Computed values

| Compound | Space group | System | Theory | Remark | Result | observed |
|---|---|---|---|---|---|---|
| Ba₂OTe | P4/nmm, No. 129 | - | MACE-MPA-0 (machine-learned potential) | - | average volume per atom 33.2 Å3/atom | volume 31.49 Å³/atom (200 K, diffraction) |
| PdCu₂ | P-3m1, No. 164 | - | PBEsol | - | average volume per atom 12.6 Å3/atom | - |
| CuAl4InO8 | R3m | on the lattice of CuAl4GaO8 | HSE06 | without LO-TO splitting | highest Γ-point phonon frequency 820 cm-1 | - |
| Ba2SeTe | R-3m | on the lattice of Pb2SeTe | PBEsol | doubtful | static dielectric constant ε0 12.6 | - |
| Hg₃As₂I₂ | P-1, No. 2 | - | r2SCAN+D3(BJ) | - | average volume per atom 31.2 Å3/atom | - |
| PbSe₂ | P4₂/mnm, No. 136 | - | LDA | - | average volume per atom 29.6 Å3/atom | - |
| Ca4Au4AsP3 | Fmm2 | - | PBEsol | - | bulk elastic modulus 76 GPa | - |
| NbWV₂Si₄ | Pmm2, No. 25 | constrained to the NbWTi₂Si₄ lattice | r2SCAN | - | density of states within about 0.2 eV of the Fermi energy 0.681 states/eV per atom | - |